Calculated properties

Ta2O5 in Pmmn, +2.25% biaxial strain in the (001) plane
functional: DFT (PBEsol)
volume: 14.3 Å³ per atom
measured: unstrained Ta2O5 (Pmmm): volume = 12.73 Å³/atom (diffraction)

TiWO4 in Cmmm
functional: PET-OMAD-S (machine-learned potential)
volume: 10.7 Å³ per atom

rock salt hafnium nitride in Fm-3m, +0.5% biaxial strain in the (001) plane
functional: SevenNet-l3i5 (machine-learned potential)
volume: 11.8 Å³ per atom
measured: unstrained HfN (Fm-3m): volume = 11.53 Å³/atom (diffraction)

PtGe in R-3m
functional: DFT (PBEsol)
volume: 20.6 Å³ per atom
measured: PtGe (Pnma): volume = 16.14 Å³/atom (diffraction)

IrCoTbGe2 in P4/nmm
functional: DFT (PBE)
volume: 17.3 Å³ per atom

WV7CN5 in Amm2
functional: DFT (r2SCAN)
volume: 9.9 Å³ per atom

AlTa in Pm-3m
functional: DFT (PBEsol)
volume: 16.4 Å³ per atom

rock salt indium arsenide in Fm-3m, +0.8% biaxial strain in the (111) plane
functional: DFT (r2SCAN)
volume: 23.2 Å³ per atom
measured: unstrained InAs (F-43m): volume = 27.79 Å³/atom (diffraction)

Pt3Ti5Si8 in Pm
functional: rev-vdW-DF2
volume: 15.0 Å³ per atom

Li2TaNbO6 in P4/m
functional: SevenNet-l3i5 (machine-learned potential)
volume: 11.7 Å³ per atom

Hf4CN3 in Pm-3m, +1% biaxial strain in the (001) plane
functional: DFT (r2SCAN)
volume: 11.9 Å³ per atom

AlScIn2N4 in I-4
functional: MACE-MPA-0 (machine-learned potential)
volume: 14.2 Å³ per atom